Task: estimate the r²SCAN result for ScGaGe (space group P6_3/mmc, #194).
Answer: theoretical density 5.810 g/cc, ⟨dNN⟩ 2.714 Å, unit-cell parameter a 4.448 Å, lattice parameter c 6.250 Å and average distance from the Ga site to its 7 nearest neighbors 2.818 Å

Q: What does PBE give for CuBSi (space group P6_3/mmc, #194) (remark: doubtful: it includes the strain energy of another functional's geometry)?
A: The enthalpy of formation is 0.41 eV atom⁻¹.

Q: What does PET-OMAD-S+D3(BJ) (machine-learned potential) give for ordered Ga0.5Al0.5P (space group P3m1, #156) (at 20 GPa)?
A: The cell volume per atom is 16.8 Å^3/atom.

Task: estimate the PBE result for ordered In0.5Al0.5Sb (space group R3m, #160) (remark: without LO-TO splitting).
Answer: highest-frequency Γ mode without LO–TO splitting 298 cm⁻¹

Task: estimate the PET-OMat-S (machine-learned potential) result for TiNiGeSi (space group Pmn2_1, #31).
Answer: lowest zone-centre optic mode frequency (negative when imaginary) 72.77 cm⁻¹

Q: What does HSE06@PBE give for Bi2Sb2S3Te3 (space group Cm, #8)?
A: The calculated E_gap is 0.38 eV.

Q: What does MS2 give for Hf8C3N3 (space group Cm, #8) (Cm order with 67% unlike pairs) (remark: doubtful: it includes the strain energy of another functional's geometry)?
A: The E − E(C2/m order, 33% unlike pairs) is -19.38 meV/atom.

As measured, CdGa2Se4 (defect chalcopyrite, I-4) has a density of 5.32 g/cm³.
Q: What does PBEsol give for cadmium gallium selenide (space group C2, #5)?
A: The unit-cell parameter a is 8.103 Å, the b-axis lattice constant is 10.77 Å, the lattice parameter c is 5.731 Å, the theoretical density is 5.327 g/cc and the ⟨dNN⟩ is 2.453 Å.

Q: What does MACE-MPA-0 (machine-learned potential) give for In2GaAl3N6 (space group Cm, #8) (-2.4% biaxial strain in the (001) plane)?
A: The cell volume per atom is 12.0 Å^3/atom.

In experiments on unstrained BaYMn2O5 (P4/nmm), the ordered moment is 3.91 μB (for Mn, powder neutron diffraction).
Q: What does BLYP give for BaYMn2O5 (space group P4/mmm) (-1.2% uniaxial strain along [001]) (remark: not the ground state)?
A: The density of electronic states g(E) within roughly 0.2 eV on either side of the Fermi level is 0.306 states/eV per atom, the spin polarization near EF is -0.97 % and the largest on-site spin moment is 3.380 μB.

Task: estimate the vdW-DF-C09 result for Ag2InN2I (space group I-4m2, #119) (+0.5% biaxial strain in the (001) plane).
Answer: density of electronic states g(E) within roughly 0.2 eV on either side of the Fermi level 0.346 states/eV per atom, total energy per atom referenced to zero strain 0.679 meV/atom and mean in-plane stress (negative in compression) 1.113 GPa

Task: estimate the LDA result for HfZrS2Se2 (space group Pm, #6) (+2.4% uniaxial strain along [010]).
Answer: total energy per atom referenced to zero strain 5.069 meV/atom and uniaxial stress σ (positive in tension) 3.022 GPa